First-principles data

crystal, symmetry, system, method, result, experiment
Cu2ZnSnSe4, I-42m, on the r2SCAN structure, HSE06 hybrid DFT, theoretical band gap 0.58 eV, Cu2ZnSnSe4 (I-4): band gap 1.0 eV
La5Ge3, P63/mcm, -, BEEF-vdW, spin moment of La 0.00 μB, -
alpha-aluminum oxide, R-3c, -, LAK, lattice constant a 4.771 Å; lattice constant c 13.026 Å, "a = 4.758, c = 12.991 Å (α)"
KPb2Cl5, P21/c, -, revPBE, bulk modulus 7 GPa, -
orthorhombic perovskite sodium manganese trifluoride, -, -, rVV10, bulk modulus 66 GPa, -
diiron arsenide, P4/nmm, -, r2SCAN+rVV10, cohesive energy 4.35 eV per atom, -
NdB6, Pm-3m, -, MS2, lattice constant a 4.110 Å, "a = 4.126 Å (CaB6 type, single crystal, X-ray diffraction)"
sodium iridate, C2/m, -, GGA-PBE, theoretical band gap 0.00 eV, "optical gap 0.34 eV (onset of Mott gap, approximate)"